First-principles data

Q: What does vdW-DF-cx give for β-Bi2Mo2O9?
A: The lattice constant a is 11.825 Å, the lattice constant b is 10.797 Å, the lattice constant c is 16.756 Å and the cell angle β is 134.64 degrees.

Q: What does r2SCAN+D4 give for orthorhombic AlOCl (Pmmn)?
A: The volume is 14.8 Å³/atom.
Experiment gives it a volume of 16.71 Å³/atom (diffraction).

Task: estimate the r2SCAN, Reuss's bound at 300 K result for xenotime TbPO4.
Answer: bulk modulus 143 GPa

Q: What does r²SCAN give for monoclinic PbCu2O2 (C2/c)?
A: The cohesive energy is 4.03 eV per atom.

Task: estimate the r²SCAN result for orthorhombic ZrI3 (Pmmn).
Answer: volume 41.7 Å³/atom
Experimentally, ZrI3 (P63/mcm) has a volume of 37.78 Å³/atom (diffraction).

Task: estimate the PBE0 result for triclinic Ag2Mo2O7 (P-1) (remark: it relaxed far from the starting structure).
Answer: static dielectric constant 14.5
Measurements on Ag2Mo2O7 (P-1) find a static permittivity of 13.3 (ceramic, microwave frequency, sintered at 460 °C).

Q: What does GGA-PBE give for antifluorite Rb2S (Fm-3m)?
A: The volume is 40.1 Å³/atom.
Experiment gives it a volume of 37.31 Å³/atom (diffraction).

Q: What does B3LYP give for monoclinic Li(H2SeO3)(HSeO3) (Pc) (r²SCAN-relaxed geometry) (remark: it relaxed far from the starting structure)?
A: The calculated band gap is 6.22 eV.
Measurements on it find an optical gap of 4.9 eV (single crystal, 293 K, optical absorption edge).

Task: estimate the RPBE result for hexagonal P4O10 (R3c).
Answer: calculated band gap 5.52 eV
In the lab, P4O10 (amorphous) shows an optical gap of 8.6 eV (UV absorption edge).

Task: estimate the r²SCAN result for CaTa4O11 (P6322).
Answer: electronic permittivity 4.74

Q: What does GGA-PBEsol give for alpha-KNO3 (Pnma)?
A: The formation energy is -1.11 eV/atom.
Experimentally, it has a formation enthalpy of -494.63 kJ/mol (298.15 K).

Task: estimate the HISS result for monoclinic CsCdInTe3 (C2/c) (at the r2SCAN+rVV10 geometry).
Answer: calculated least direct gap 2.39 eV
In the lab, CsCdInTe3 (C2/c) shows a band gap of 1.78 eV (direct).

Task: estimate the r²SCAN result for cubic HoPt3 (Pm-3m).
Answer: volume 16.9 Å³/atom
As measured, it has a volume of 16.78 Å³/atom (diffraction).

Task: estimate the G₀W₀@HSE06 result for Tl2Hg3Se4 (C2/c) (on the r2SCAN+rVV10 structure).
Answer: calculated least direct gap 2.17 eV
In the lab, Tl2Hg3Se4 (C2/c) shows an optical gap of 1.57 eV (at an unstated temperature).

Task: estimate the DD-r2SCANH with spin-orbit coupling result for defect chalcopyrite HgGa2Se4 (I-4) (at the r2SCAN+rVV10 geometry).
Answer: calculated band gap 1.98 eV
When it is measured, the band gap is 1.95 eV (single crystal, photoelectric measurements).

Task: estimate the r²SCAN result for CsCl-type CsI (Pm-3m) (on the r2SCAN+D4 structure).
Answer: electronic permittivity 3.13
When it is measured, the electronic permittivity is 3.03 (CsCl type).

Task: estimate the PBEsol, Reuss's bound at 300 K, on the crystal relaxed again in that result for cubic RhAs3 (Im-3).
Answer: bulk modulus 127 GPa
When it is measured, the bulk modulus is 130 GPa (skutterudite).

Task: estimate the vdW-DF2 result for Mn2SiO4 (Pnma).
Answer: isotropic shear modulus 31.1 GPa, isotropic Young's modulus 85.1 GPa, isotropic Poisson's ratio 0.370, elastic constant C11 139 GPa, elastic constant C12 79.7 GPa and elastic constant C13 66.7 GPa
In the lab, it shows a shear modulus of 54.6 GPa (ultrasonic resonance) and a Poisson's ratio of 0.315 (300 K, isotropic, derived from measured elastic moduli).

Task: estimate the r2SCAN+rVV10 result for hexagonal Ca5(PO4)3F (P6_3/m).
Answer: volume 12.3 Å³/atom
In the lab, it shows a volume of 12.47 Å³/atom (diffraction).

Task: estimate the B3LYP result for monoclinic Tl2Hg3Te4 (C2/c) (at the r2SCAN+rVV10 geometry) (remark: it relaxed far from the starting structure).
Answer: calculated least direct gap 1.63 eV
Experimentally, Tl2Hg3Te4 (C2/c) has an optical gap of 0.9 eV (at an unstated temperature).

Q: What does optB88-vdW give for beta-FeSe (P4/nmm)?
A: The longitudinal speed of sound is 3.00 km/s, the transverse speed of sound is 1.88 km/s and the Debye temperature is 216 K.
Measurements on FeSe (P4/nmm) find a Debye temperature of 223 K (in the orthorhombic phase below about 90 K, from the low-temperature heat capacity, on a single crystal).

Q: What does GGA-PBEsol give for α-Al2O3 (R-3c)?
A: The volume is 8.6 Å³/atom.
Measurements on it find a volume of 8.49 Å³/atom (diffraction).

Q: What does r2SCAN+D4 give for rock-salt VO (Fm-3m)?
A: The volume is 9.6 Å³/atom.
In the lab, it shows a volume of 8.57 Å³/atom (diffraction).

Task: estimate the optB88-vdW result for palmierite-type Ba3V2O8.
Answer: volume 15.9 Å³/atom
As measured, Ba3V2O8 (R-3m) has a volume of 15.70 Å³/atom (diffraction).

Task: estimate the rVV10 result for tetragonal Tl6SeI4 (P4/mnc).
Answer: formation energy -0.58 eV/atom
In experiments on it, the formation enthalpy is -609.7 kJ/mol, or -0.5745 eV/atom (298 K, EMF).

Q: What does r²SCAN give for KH3Se2O6 (Pbcn)?
A: The formation energy is -1.09 eV/atom.
Experimentally, KH3Se2O6 (Pbcn) has a formation enthalpy of -1329.1 kJ/mol (polycrystal, 298.15 K, solution calorimetry).

Q: What does r2SCAN0 give for alpha-BiNbO4 (remark: of the electrons alone, at long wavelengths)?
A: The refractive index is 2.21 and the birefringence is 0.0458.

Q: What does optB88-vdW give for monoclinic MoF5 (C2/m)?
A: The magnetic moment is 0.00 μB/atom.

Q: What does HSE give for FeAl (Pm-3m)?
A: The volume is 13.5 Å³/atom.
Experimentally, it has a volume of 12.32 Å³/atom (diffraction).

Q: What does revPBE give for cubic AuIn2 (Fm-3m)?
A: The formation energy is -0.24 eV/atom.
In the lab, it shows a formation enthalpy of -18 kcal/mol (298.15 K).

Q: What does r2SCAN+rVV10 give for alpha-Ti3SiC2?
A: The lattice constant a is 3.062 Å and the lattice constant c is 17.652 Å.
In the lab, Ti3SiC2 (P63/mmc) shows a = 3.062 Å (hexagonal).

Task: estimate the LAK result for orthorhombic BiSeI (Pnma) (at the r2SCAN+rVV10 geometry).
Answer: calculated band gap 2.04 eV
Experiment gives it a band gap of 1.32 eV (SbSI type).